With r2SCAN+rVV10, we obtain for TiPt2S3Se3 (R3) a mass per unit volume of 6.791 g/cm3, a mean NN distance of 2.433 Å, a length of lattice vector a of 6.151 Å, a cell parameter along the c axis of 17.27 Å and an average nearest-neighbor distance at the 6-coordinate Pt site of 2.459 Å.
With rMS-RPBEl, we obtain for intermetallic V4FeIr5 (P4/mmm) a total magnetic moment per atom of 0.28 Bohr magnetons per atom.
Calculations on SrYAgSe3 (strontium yttrium silver selenide) (Cmcm) ((100)-plane biaxial strain: +1.5%) with DFT-r2SCAN yield a volume per atom of 26.4 Å^3/atom.
Calculations on S2 Se2 Te2 Zr3 (P3m1) (ordering with P3m1 symmetry, 18% of pairs unlike) with rev-vdW-DF2 (remark: doubtful: a label or description may not fit the structure that was computed) yield an energy measured from that of the P3m1 ordering with an unlike-pair fraction of 16% of -19.79 meV/atom.
Calculations on URh2Si2 (uranium rhodium silicide) (I4/mmm) with SevenNet-0 (machine-learned potential) yield a formation energy per atom of -0.84 eV atom⁻¹.
With DFT-HSE06, we obtain for Cd4 Cs2 K1 P4 Rb1 (C2/m) (+2% equibiaxial strain in (010), other strain components zero) a calculated E_g^dir of 0.843 eV.
Experimentally, Cs3Nb2S11 (P21/c) has a volume of 29.50 Å³/atom (diffraction). Calculations on Cs3Nb2S11 (cesium niobium sulfide) (C2/c) with DFT-PBEsol yield a volume per atom of 29.6 Å^3/atom.
With DFT-r2SCAN, we obtain for PbCd4Se5 (lead cadmium selenide) (R3m) a directionally averaged hole effective mass (harmonic mean) of 0.919 m_e.
With WC, we obtain for intermetallic IrNi5 (P-62m) (external pressure of 16 GPa) a total magnetic moment per atom of 0.56 Bohr magnetons per atom.
Calculations on intermetallic Ti6Nb3FeIr2 (Cmmm) with mBEEF (remark: doubtful: it includes the strain energy of another functional's geometry) yield a formation energy per atom of -0.40 eV atom⁻¹.
Calculations on CrCo2Sn (Fm-3m) (on the lattice of CrRh2Sn) with PBEsol+SOC yield a total magnetic moment per atom of 1.02 Bohr magnetons per atom.
Calculations on As5P3 (P1) (P1 order with 58% unlike pairs) with PET-OMAD-S+D3(BJ) (machine-learned potential) yield a volume per atom of 18.9 Å^3/atom.